First-principles data

1. low cristobalite (silica), (001) facet, film 7.0 angstroms in thickness: hybrid DFT (HSE06) calculated direct gap E_g,dir 5.416 eV [experiment: bulk SiO2 (P42/mnm): optical gap 8.75 eV (single crystal, 290 K, optical absorption threshold)]
2. WRh3 (P6_3/mmc): LDA (VWN) near-Fermi-level density of states (DOS, window half-width ≈ 0.4 eV) 0.711 states/eV per atom